Computed values

| Formula | Space group | System | Functional | Remark | Result | measured |
|---|---|---|---|---|---|---|
| orthorhombic PtPdSi2 | Pmc21, orthorhombic | -2% [001] uniaxial strain | rev-vdW-DF2 | - | V/N 15.1 A^3/atom | - |
| monoclinic Ru2PtNiGe4 | Pm, monoclinic | - | MACE-MPA-0 (machine-learned potential) | - | V/N 15.3 A^3/atom | - |
| cubic strontium titanate | Pm-3m, cubic | -1.5% (111) biaxial strain | DFT (PBEsol) | - | hole effective mass (harmonic mean over directions) 1.109 m₀; energy relative to the unstrained structure 6.721 meV per atom; mean in-plane stress σ∥ (positive = tensile) -5.882 GPa | - |
| cubic RbAgF3 | Pm-3m, cubic | uniaxial [111] strain of +1%, laterally clamped | SevenNet-0 (machine-learned potential) | without LO-TO splitting | highest optical phonon frequency at Γ 320 cm⁻¹ | unstrained RbAgF3 (tetragonal distorted perovskite, I4/mcm): highest zone-centre phonon = 477 cm⁻¹ (powder, 300 K, Raman) |
| tetragonal WSiO4 | P-421m, tetragonal | - | DFT (PBE) | doubtful: the gap is so narrow that the bands may be crossed or inverted | theoretical Eg (direct) 0.263 eV | - |
| hexagonal ZrSeTe | P63mc, hexagonal | - | DFT (LDA) | - | DOS near EF (about ±0.2 eV) 0.278 states/eV per atom | - |
| tetragonal strontium zirconate | - | - | DFT (LDA) | - | theoretical Eg (direct) 3.715 eV | - |
| rhombohedral MgCuO2 | R-3m, rhombohedral | - | TPSS | doubtful: it includes the strain energy of another functional's geometry | E_form -1.55 eV atom⁻¹ | - |